Simulation summary

## Cu2ScGaSe4 (I-42m)
DFT (PBEsol) results
volume: 22.5 Å³/atom

## Ba2Au (P-3m1)
DFT (PBEsol) results
volume: 47.0 Å³/atom

## TiWCu (I4mm)
r2SCAN meta-GGA results
volume: 14.6 Å³/atom

## La2Hf2O7 (C2/m)
M06-SX results
volume: 18.0 Å³/atom

## YInGaAlP4 (Pm)
PET-OMAD-S (machine-learned potential) results
volume: 23.8 Å³/atom

## FeB-type HfSi, under biaxial strain of +0.5% in the (100) plane
DFT (PBEsol) results
volume: 16.8 Å³/atom
experimental value: unstrained HfSi (Pnma): volume = 16.97 Å³/atom (diffraction)

## SrLa2Hg3 (P4/mmm)
r2SCAN+D3(BJ) results
volume: 29.6 Å³/atom

## Be2Zn3S4Se (I-4m2)
MACE-MPA-0+D3(BJ) (machine-learned potential) results
volume: 17.9 Å³/atom

## ordered Cd0.75Hg0.25S0.25Se0.25Te0.5 (Amm2)
PET-OMAD-S (machine-learned potential) results
volume: 30.3 Å³/atom

## Ti4PtPd (P4/mmm)
mBEEF results
volume: 15.7 Å³/atom

## C2INO (P-1)
HSE06+D3 results
volume: 23.0 Å³/atom

## zinc blende InP (F-43m), +1.6% [110] uniaxial strain
r2SCAN meta-GGA results
volume: 25.9 Å³/atom
experimental value: unstrained InP (F-43m): volume = 25.03 Å³/atom (diffraction)